Computed values

Zr3S4Se2 [No. 164] was studied in optB88-vdW, where its atomic volume equals 23.8 Å³ per atom.
Cs2LiLaCl6 [P4/mmm] was studied in DFT-PBE, where its atomic volume equals 32.4 Å³ per atom.
YIn2AlO6 [R3] was studied in AM05, where its atomic volume equals 12.0 Å³ per atom.
In experiments on unstrained Sr2GaTaO6 (I4/m), the volume is 12.27 Å³/atom (298 K, diffraction). Sr2GaTaO6 [No. 87] (under biaxial strain of -0.5% in the (001) plane) was studied in DFT-PBE, where its atomic volume equals 12.6 Å³ per atom.
Sc3InGa2N6 [No. 8] (under biaxial strain of -1.5% in the (001) plane) was studied in MACE-MPA-0 (machine-learned potential), where its atomic volume equals 10.9 Å³ per atom.
Within PET-OMat-S (machine-learned potential), Pd4Au3Ag2In3 [P-3m1] (at 9 GPa) is found to have an atomic volume of 16.6 Å³ per atom.
Within MACE-MPA-0 (machine-learned potential), HfZrGe2O8 [C2/m] (+0.5% uniaxial strain along [010]) is found to have an atomic volume of 11.4 Å³ per atom.
Nb2VRe [No. 10] (+1% [010] uniaxial strain) was studied in DFT-PBEsol, where its atomic volume equals 15.6 Å³ per atom.
Within PET-OMat-S (machine-learned potential), Rb2SnF6 [No. 147] is found to have an atomic volume of 18.3 Å³ per atom.
Within DFT-PBEsol, CaCuP [No. 194] is found to have an atomic volume of 17.8 Å³ per atom.
GaAlAsSb [R3m] was studied in PET-MAD-S 1.6+D3(BJ) (machine-learned potential), where its atomic volume equals 25.4 Å³ per atom.
Mg3MnZn2O6 [No. 156] was studied in MACE-MPA-0 (machine-learned potential) (remark: not the ground state), where its atomic volume equals 12.5 Å³ per atom.
Within MACE-MPA-0 (machine-learned potential), Y2Ti2O5Se2 [No. 139] (P = 4 GPa) is found to have an atomic volume of 15.5 Å³ per atom.
Within DFT-PBE, PbRuO4 [No. 65] (P = 4 GPa) is found to have an atomic volume of 12.6 Å³ per atom.
FeB-type TiSi [Pnma] (at 4 GPa) was studied in DFT-PBE, where its atomic volume equals 14.5 Å³ per atom.
In experiments on unstrained Cu3PS4 (Pmn21), the volume is 17.52 Å³/atom (diffraction). Cu3PS4 [No. 6] (under biaxial strain of -1.6% in the (001) plane) was studied in DFT (LDA), where its atomic volume equals 16.4 Å³ per atom.